At the MACE-MPA-0 (machine-learned potential) level, NaBiS2 (I41/amd) (+1.2% uniaxial strain along [100]) shows an atomic volume of 24.2 Å3/atom.
According to PBE+D3, orthorhombic B6 In1 Sb7 (Fmm2, #42) has an atomic volume of 24.0 Å3/atom.
According to PBE+D3(BJ), rhombohedral Al2 N1 P1 (R3m, #160) ((0001) biaxial strain, ε = +1%) has an atomic volume of 15.1 Å3/atom.
At the r²SCAN level, hexagonal N2 S1 Zr2 (P63/mmc, #194) (uniaxial strain ∥ [1-100]: -1.5%) shows an atomic volume of 14.5 Å3/atom. When unstrained N2 S1 Zr2 (P63/mmc) is measured, the volume is 14.47 Å³/atom (diffraction).
At the PET-OMAD-S (machine-learned potential) level, YScSi2O7 (C2) (+0.8% biaxial strain in the (100) plane) shows an atomic volume of 12.2 Å3/atom.
According to RPBE, cubic perovskite KNiF3 has an atomic volume of 14.1 Å3/atom.
At the PBEsol level, Cu3Mg2CdSb4 (P-42m) (at 4 GPa) shows an atomic volume of 22.6 Å3/atom.
At the r²SCAN level, tetragonal La1 Ni1 Si1 (I41md, #109) ((001) biaxial strain, ε = -4.5%) shows an atomic volume of 19.5 Å3/atom.
According to PBE, Ti2NbN3 (Immm) (+1.5% uniaxial strain along [100]) has an atomic volume of 10.1 Å3/atom.
According to GFN1-xTB (tight binding), 19H-SiC has an atomic volume of 11.3 Å3/atom. In experiments on it, the volume is 10.34 Å³/atom (diffraction).
According to MACE-MPA-0 (machine-learned potential), BaCaSn2O6 (P4/mmm) has an atomic volume of 14.0 Å3/atom.
At the PBEsol level, trigonal Al6 C10 Hf3 Ti3 (P-3m1, #164) shows an atomic volume of 11.2 Å3/atom.
At the SCAN level, Se (Pm-3m) shows an atomic volume of 22.1 Å3/atom. In experiments on Se (P21/c), the volume is 28.47 Å³/atom (173 K, diffraction).
At the PBE level, simple cubic Bi (Pm-3m, #221) shows an atomic volume of 35.6 Å3/atom. In experiments on Bi (R-3m), the volume is 34.99 Å³/atom (4 K, diffraction).
According to PET-OMAD-S (machine-learned potential), orthorhombic Ag9 Au1 In2 (Cmmm, #65) ((001) biaxial strain, ε = -1.2%) has an atomic volume of 17.2 Å3/atom.
According to PBEsol, orthorhombic Hf1 O5 W1 (Pmn21, #31) has an atomic volume of 14.1 Å3/atom.
According to PBEsol, AgCu2Cl3 (I-4m2) has an atomic volume of 20.5 Å3/atom.
According to MACE-MPA-0 (machine-learned potential), IrPtNiAl3 (P4mm) has an atomic volume of 13.4 Å3/atom.
At the GFN1-xTB (tight binding) level, trigonal Ge7 Si1 (P3m1, #156) ((0001) biaxial strain, ε = +1%) shows an atomic volume of 24.4 Å3/atom.
At the MACE-MPA-0 (machine-learned potential) level, HfNbSnO6 (Imm2) shows an atomic volume of 11.0 Å3/atom.
According to SCAN, WC-type WN ((11-20) biaxial strain, ε = -0.5%) has an atomic volume of 10.0 Å3/atom. Experimentally, unstrained WN (P-6m2) has a volume of 10.23 Å³/atom (diffraction).
According to PBE, cubic I1 Na1 O6 Pb2 (Fm-3m, #225) has an atomic volume of 14.2 Å3/atom.
At the LDA level, 2H-AlN shows an atomic volume of 10.1 Å3/atom. When it is measured, the volume is 10.43 Å³/atom (diffraction).
According to PET-MAD-S 1.6 (machine-learned potential), orthorhombic Pb2 S2 Se1 Sn1 (Imm2, #44) (uniaxial strain ∥ [100]: +1%) has an atomic volume of 27.1 Å3/atom.
According to PBE, NbFeB (Fmmm) has an atomic volume of 11.5 Å3/atom. When NbFeB (P-62m) is measured, the volume is 11.22 Å³/atom (diffraction).
According to PET-OMat-S (machine-learned potential), TaWMoP3 (P3m1) has an atomic volume of 15.0 Å3/atom.
At the r²SCAN level, C15 ScIr2 shows an atomic volume of 16.7 Å3/atom. As measured, it has a volume of 16.53 Å³/atom (diffraction).
According to r²SCAN, TaNbRu2Co2 (Imm2) (-1% uniaxial strain along [010]) has an atomic volume of 13.9 Å3/atom.
According to SevenNet-0+D3(BJ) (machine-learned potential), AsI3 (R-3) has an atomic volume of 37.7 Å3/atom. In experiments on it, the volume is 40.19 Å³/atom (diffraction).
According to PET-OMat-S (machine-learned potential), SnSiGe2 (P31m) (-1.5% biaxial strain in the (0001) plane) has an atomic volume of 25.3 Å3/atom.
According to PBEsol, TaVO5 (Cmcm) has an atomic volume of 15.9 Å3/atom. Experimentally, TaVO5 (Pnma) has a volume of 16.19 Å³/atom (diffraction).
At the SevenNet-0 (machine-learned potential) level, rhombohedral Nb1 Sc2 Se6 Ta1 (R3, #146) ((0001) biaxial strain, ε = +3%) shows an atomic volume of 23.7 Å3/atom.